Task: estimate the GGA-PBEsol result for W.
Answer: volume 15.7 Å³/atom
When it is measured, the volume is 15.85 Å³/atom (diffraction).

Q: What does r2SCAN+D3(BJ) give for ordered AlAs<sub>0.2</sub>Sb<sub>0.8</sub> (R3m, rhombohedral)?
A: The electron effective mass is 0.16 m_e.

Q: What does GGA-PBEsol give for the As<sub>O</sub> defect in anatase-type SnO<sub>2</sub> (1 out of 20)?
A: The lattice constant c is 10.26 Å, the mean distance from the doped site to its 3 nearest neighbours is 2.527 Å and the change in volume per atom is 4.495 %.

Task: estimate the CHGNet 0.3.0+D3(BJ) (machine-learned potential) result for a sheet of 1T-HfSe2 (P-3m1) (3 layers).
Answer: cleavage energy 0.46 J/m2

Task: estimate the PET-OMat-S (machine-learned potential) result for ZnNiMn<sub>2</sub> (P4/mmm, tetragonal).
Answer: formation energy -0.01 eV/atom

Task: estimate the WC result for a neutral C vacancy (next to 2 C and 2 Si) in C3Si (P-4m2) (under +1% of biaxial strain in the (001) plane, 32-atom cell, Si-rich) (remark: doubtful: it includes the strain energy of another functional's geometry).
Answer: formation energy 1.65 eV

Q: What does GGA-PBEsol give for the (110) ordered Ta<sub>0.5</sub>Nb<sub>0.5</sub>C surface (P4/mmm, tetragonal) (6.6 Å thick film) (remark: doubtful)?
A: The density of states within about 0.2 eV of the Fermi level is 0.423 states/eV per atom.

Q: What does revPBE give for ordered Zr<sub>0.5</sub>Hf<sub>0.5</sub>N (P4/mmm, tetragonal)?
A: The density of states within about 0.2 eV of the Fermi level is 0.302 states/eV per atom and the mean Fermi velocity is 10.35 10⁵ m/s.

Q: What does revPBE give for the (111) Cu3Au-type Zn<sub>3</sub>Ti surface (8.9 Å thick film)?
A: The surface energy is 1.52 J/m2.

Q: What does DFT-LDA give for GeSiO4 (P-421m)?
A: The lattice constant a is 4.269 Å, the lattice constant c is 5.555 Å, the density is 5.404 g/cm³, the mean distance to the nearest neighbour is 1.787 Å and the shortest distance between two atoms is 1.771 Å.

Q: What does GGA-PBEsol give for the neutral v<sub>Ni</sub> defect in NiCoSi<sub>4</sub> (P4/mmm, tetragonal) (24-atom simulation cell)?
A: The mean outward shift of the defect site's first shell of neighbours is -0.060 Å and the largest shift of a host atom is 0.061 Å.

Task: estimate the GGA-PBE result for the (100) Ga<sub>2</sub>Sc<sub>2</sub>Li surface (P4/mbm, tetragonal) (6.9 Å thick film).
Answer: density of states within about 0.2 eV of the Fermi level 1.213 states/eV per atom